Computed values

Calculations on wurtzite BeO (P63mc) with PBE yield an elastic constant C33 of 462 GPa, an elastic constant C44 of 137 GPa and an elastic constant C66 of 156 GPa. Experimentally, it has a C33 of 491.6 GPa (bromellite, single crystal), a C44 of 147.7 GPa (wurtzite, 298 K, ultrasonic) and a C66 of 152 GPa (single crystal).
Calculations on YCu2 (Imma) with MS2 yield an elastic constant C33 of 128 GPa, an elastic constant C44 of 15.8 GPa and an elastic constant C66 of 14.8 GPa.
Calculations on L12 ScAl3 with HSE06+D3 yield an elastic constant C33 of 220 GPa, an elastic constant C44 of 93.6 GPa and an elastic constant C66 of 93.6 GPa.
Calculations on Mo2BC (Cmcm) with revTPSS yield an elastic constant C33 of 588 GPa, an elastic constant C44 of 184 GPa and an elastic constant C66 of 189 GPa.
Calculations on gamma-Ni2SiO4 with PBE+U yield an elastic constant C33 of 319 GPa, an elastic constant C44 of 98.5 GPa and an elastic constant C66 of 98.5 GPa. In experiments on it, the C44 is 106 GPa (single crystal, 293 K, Brillouin spectroscopy).
With r²SCAN+rVV10, we obtain for rock-salt YbS an elastic constant C33 of 193 GPa, an elastic constant C44 of 42.5 GPa and an elastic constant C66 of 42.5 GPa.
Calculations on Fe7C3 (Pnma) with BLYP yield an elastic constant C33 of 349 GPa, an elastic constant C44 of 91.2 GPa and an elastic constant C66 of 29.4 GPa.
Calculations on B2 LaAg with LDA yield an elastic constant C33 of 73.0 GPa, an elastic constant C44 of 24.4 GPa and an elastic constant C66 of 24.4 GPa. In the lab, it shows a C44 of 20.9 GPa (270 K, elastic constant measurement).